First-principles data

* PtAgCuAl (Pmmm), [010] axis strained uniaxially by -1.6%: SevenNet-l3i5 (machine-learned potential) strain energy per atom 0.885 meV/atom, uniaxial stress σ (positive in tension) -1.171 GPa
* Mn3Se2Te (P3m1), in the unit cell of Cu3Se2Te: PBEsol mean nearest-neighbour distance 2.401 angstrom, Mn-site bond distance averaged over the first neighbor shell 2.463 angstrom
* Sc5Al3N8 (Pm), -0.8% (001) biaxial strain: PBE first-shell Al bond distance (max.) 2.213 angstrom, ε_⊥ (normal to the (001) plane) 0.294 %
* In3Ga2P3As2 (Imm2), +1% biaxial strain in the (001) plane, other dimensions held: PBEsol computed E_gap 0.2 eV
* PdSi (P213): PW91 bulk modulus B_0 138 GPa
* TaW2SnSe8 (Pmm2): optB88-vdW (remark: doubtful: it includes the strain energy of another functional's geometry) E_f -0.4 eV per atom
* TiCrN2 (P4/mmm): PBE (remark: doubtful: it includes the strain energy of another functional's geometry) E_f -1.1 eV per atom
* Na2GaBC2 (P-6m2): PBE average DOS within approximately ±0.2 eV of the Fermi level 0.143 states/eV per atom
* MnS2 (Fd-3m): PBEsol magnetic moment per atom 0.9 μB per atom
* HgSWO6 (P-421m): PBE (remark: doubtful) m_e* 1.84 mₑ
* B2 PdAl (Pm-3m): PET-OMat-S (machine-learned potential) Voigt–Reuss–Hill shear modulus 50.62 GPa, Hill-averaged Young's modulus 136.4 GPa, second-order elastic constant C11 183.6 GPa, second-order elastic constant C12 130.9 GPa, second-order elastic constant C44 78.29 GPa, Poisson's ratio from the Hill-averaged bulk and shear moduli 0.347
* Ni4CuAl3 (P4/mmm): PET-OMat-S (machine-learned potential) volume 12 A^3/atom
* AuAg2Sn (P-6m2): MACE-MPA-0 (machine-learned potential) wavenumber of the lowest-lying optical phonon at the Brillouin zone centre (negative if imaginary) 40.86 cm^-1
* Cd2ZnCl6 (P-3m1): PBE0@PBE computed smallest direct gap 5.760 eV
* α-NaAlO2, +2.4% (0001) biaxial strain: PBE+D3 m_e* 0.37 mₑ
* thiospinel Co3S4, -2% (001) biaxial strain: PET-MAD-S 1.6 (machine-learned potential) strain energy per atom 9.440 meV/atom, mean in-plane stress σ_∥ (positive = tensile) -5.565 GPa
* ZrGeO4 (I-4m2): PBE volume 13 A^3/atom; vs measured: ZrGeO4 (I41/a): volume 10.41 Å³/atom (diffraction)
* TaVP2 (Imm2): SCAN mean Fermi velocity ⟨v_F⟩ 2.654 10⁵ m/s
* LaY3O6 (R3), -1.5% (0001) biaxial strain: CHGNet 0.3.0 (machine-learned potential) strain energy per atom 4.507 meV/atom, mean in-plane stress σ_∥ (positive = tensile) -3.110 GPa
* TaC (P-62m): PW91 average DOS within approximately ±0.2 eV of the Fermi level 0.590 states/eV per atom
* Y6ScGaN8 (P2/m), +2.4% (001) biaxial strain: PBEsol volume 14 A^3/atom
* monoclinic Na2CO3, +3% (010) biaxial strain: PBE (remark: doubtful) wavenumber of the lowest-lying optical phonon at the Brillouin zone centre (negative if imaginary) -90.76 cm^-1
* TiVSi (R3m), pressure: 3 GPa: rev-vdW-DF2 average DOS within approximately ±0.4 eV of the Fermi level 0.935 states/eV per atom
* rhombohedral Al4C3 (R-3m), +3% (0001) biaxial strain: PBEsol hole effective mass m_h* harmonically averaged over directions 0.695 mₑ, strain energy per atom 25.74 meV/atom, mean in-plane stress σ_∥ (positive = tensile) 11.28 GPa
* K3Cl2Br (P-3m1), +2% (0001) biaxial strain: PBE0 computed E_gap 6.5 eV
* ReSeO6 (P6/mmm), pressure: 3 GPa: LDA volume 14 A^3/atom
* Sn2Si4C5Ge (P3m1), -1.5% (0001) biaxial strain: PET-OMat-S (machine-learned potential) volume 14 A^3/atom
* Sr2GeMnO6 (P-3m1), pressure: 1.5 GPa: PBEsol0 (remark: not the ground state) largest atomic spin magnetic moment 2.600 μB
* HfZrN2 (P-3m1), [11-20] axis strained uniaxially by +0.75%: r2SCAN average DOS within approximately ±0.2 eV of the Fermi level 0.259 states/eV per atom, strain energy per atom 0.911 meV/atom, uniaxial stress σ (positive in tension) 3.536 GPa
* HfZr2C2N (P3m1): PBEsol computed E_gap 0.0 eV
* AlIn2Ga3As6 (P31m), sheared by +1.5% between the [11-20] and [0001] axes: HSE06 (remark: doubtful: the step to a band edge, which was taken from another method's bands, may not hold here) computed E_gap 0.9 eV
* Cd5S2Se3 (C2/m), +2.25% shear strain between [100] and [010]: MACE-MPA-0 (machine-learned potential) strain energy per atom 1.019 meV/atom, shear stress τ 0.640 GPa